Calculated properties

We ran DFT (PBEsol) on Cu7Ag (space group P-6m2) and found that its volume per atom is 12.1 A^3/atom.

As measured, PaCl4 (I41/amd) has a volume of 26.25 Å³/atom (diffraction). When PaCl4 (space group No. 141) is calculated with DFT (PBEsol), the volume per atom is 25.7 A^3/atom.

When Ba5Ca (space group No. 189) is calculated with hybrid DFT (HSE06), the volume per atom is 63.4 A^3/atom.

When Sc5IrNi4 (space group P4/mmm) is calculated with MACE-MPA-0 (machine-learned potential), the volume per atom is 16.2 A^3/atom.

When La4Y4Sc (space group No. 139) is calculated with DFT (r2SCAN), the volume per atom is 34.1 A^3/atom.

We ran DFT (r2SCAN) on Sc4InC2S (space group P-6m2) and found that its volume per atom is 17.0 A^3/atom.

We ran DFT (r2SCAN) on ScPt4Al3 (space group No. 166) and found that its volume per atom is 15.7 A^3/atom.

When HfZr3Ni6 (space group No. 8) is calculated with hybrid DFT (HSE06), the volume per atom is 15.1 A^3/atom.

When CaCu2Al3 (space group No. 191) is calculated with DFT (r2SCAN), the volume per atom is 16.9 A^3/atom.

When YHfTiRh3 (space group No. 139) is calculated with DFT (r2SCAN), the volume per atom is 17.4 A^3/atom.

When Mg2SSe (space group No. 59) is calculated with SevenNet-0 (machine-learned potential), the volume per atom is 19.4 A^3/atom.

We ran PET-OMat-S (machine-learned potential) on Hf3Ni2Si3Ge (space group No. 8) and found that its volume per atom is 15.4 A^3/atom.